Simulation summary

* CsPbCl2Br (P4/mmm): PBE lattice constant a 5.735 Å, lattice constant c 6.033 Å, density 4.109 g/cm³, mean distance to the nearest neighbour 3.135 Å, shortest distance from Cs to its first shell of neighbours 4.055 Å, longest distance from Cs to its first shell of neighbours 4.162 Å
* AlGa₃P₃As (R3m), +1% biaxial strain in the (0001) plane: PBEsol lattice constant a 3.926 Å, lattice constant c 37.94 Å, density 3.974 g/cm³, mean distance to the nearest neighbour 2.372 Å, shortest distance from As to its first shell of neighbours 2.424 Å, longest distance from As to its first shell of neighbours 2.449 Å
* CdZnW2O8 (P2): PET-MAD-S 1.6 (machine-learned potential) (remark: without LO-TO splitting) highest zone-center phonon frequency 876 cm⁻¹
* TiHfCN (P4/mmm): PBEsol elastic Debye temperature 679.2 K
* iron nickel oxide FeNiO₂ (C2/m), +1% biaxial strain in the (100) plane: revPBE net magnetic moment 0.00 μB per atom
* GeBi₂Sb₂S₇ (P3m1): rVV10 formation energy -0.42 eV per atom
* zinc-blende HgO: PBE0 (remark: doubtful: the k-mesh, or the interpolation on it, may be too coarse) calculated band gap 0.52 eV [experiment: HgO (Pnma): band gap 2.19 eV (powder, photoconductivity)]
* FeNi2Te4 (Fd-3m): LDA volume 20.6 Å³ per atom
* MoRe (Cmm2), at 9 GPa: r²SCAN density of states within about 0.2 eV of the Fermi level 0.817 states/eV per atom
* Al5P3Sb2 (R3m): PBE volume 24.3 Å³ per atom
* Cd6S5Te (P3m1), -1.5% biaxial strain in the (0001) plane: Stillinger-Weber (force field) energy relative to the unstrained cell 4.869 meV/atom, mean in-plane stress, positive in tension -2.059 GPa
* CdZnS2 (P3m1): PET-OMat-S (machine-learned potential) (remark: without LO-TO splitting) highest zone-center phonon frequency 309 cm⁻¹
* thallium scandium oxide TlScO₂ (R-3m): PET-OMat-S (machine-learned potential) (remark: without LO-TO splitting) highest zone-center phonon frequency 485 cm⁻¹
* alpha-MoSi2 (I4/mmm): r²SCAN bulk modulus 219 GPa [experiment: bulk modulus 188.7 GPa (tetragonal, 298 K, about 95% dense, 5.966 g/cc)]
* defect chalcopyrite Ga₂ZnS₄ (I-4), -1% biaxial strain in the (001) plane: HSE06@PBE calculated smallest direct gap 3.494 eV
* lead tin oxide PbSnO₃ (R3c): PBEsol volume 13.6 Å³ per atom [experiment: PbSnO3 (Fd-3m): volume 15.39 Å³/atom (diffraction)]
* half-Heusler SnAuSc: PBEsol shear modulus (Hill average) 49.22 GPa, Young's modulus (Hill average) 127.2 GPa, elastic constant C11 150.5 GPa, elastic constant C12 77.60 GPa, elastic constant C44 60.17 GPa, Poisson's ratio (Hill average) 0.292
* W₂SSe₃ (P-6m2): r2SCAN+D3(BJ) formation energy -0.70 eV per atom
* indium gallium arsenide In₂Ga₃As₅ (I-4m2), +2.25% uniaxial strain along [110]: MACE-MPA-0 (machine-learned potential) volume 26.3 Å³ per atom
* barium manganese antimonide BaMnSb₂ (I4/mmm), -1.5% uniaxial strain along [110]: PBE net magnetic moment 0.00 μB per atom
* B1 CaSe: r²SCAN volume 26.1 Å³ per atom
* hafnium molybdenum nitride HfMoN₂ (P-3m1), -2% biaxial strain in the (10-10) plane: PBE lattice constant c 5.679 Å, density 11.70 g/cm³, mean distance to the nearest neighbour 2.209 Å, shortest distance from N to its first shell of neighbours 2.200 Å, longest distance from N to its first shell of neighbours 2.242 Å, strain normal to the (10-10) plane 1.512 %
* ZrHfCN (P3m1): r²SCAN density of states within about 0.2 eV of the Fermi level 0.287 states/eV per atom, mean Fermi velocity 5.532 10⁵ m/s
* Pt-Cu-Al compound PtCu₃Al₈ (C222): PBEsol lattice constant a 4.907 Å, lattice constant b 8.483 Å, lattice constant c 8.593 Å, density 5.585 g/cm³, mean distance to the nearest neighbour 2.532 Å, shortest distance from Cu to its first shell of neighbours 2.454 Å